| crystal | symmetry | case | theory | remark | result | experiment |
|---|---|---|---|---|---|---|
| SiP | R-3m | at 3 GPa | r2SCAN+D3(BJ) | doubtful: the gap is so narrow that the bands may be crossed or inverted | calculated E$_{gap}$ 0.13 eV | SiP (Cmc21) at ambient pressure: band gap = 1.71 eV |
| γ-NOTa | - | ε$_{biax}$ = -1.2% in the (100) plane | r2SCAN+SOC | - | E$_{strained}$ − E$_{unstrained}$ 4.484 meV atom⁻¹; mean in-plane normal stress in the tension-positive convention -4.446 GPa | - |
| Bi$_2$LaLi$_2$Na | #164 | - | GGA-PBEsol | - | calculated direct band gap 0.809 eV | - |
| CuHfIr | #63 | ε$_{biax}$ = -2.25% in the (010) plane | GGA-PBEsol | - | softest optical mode frequency at q = 0 (negative if unstable) 83.47 1/cm | - |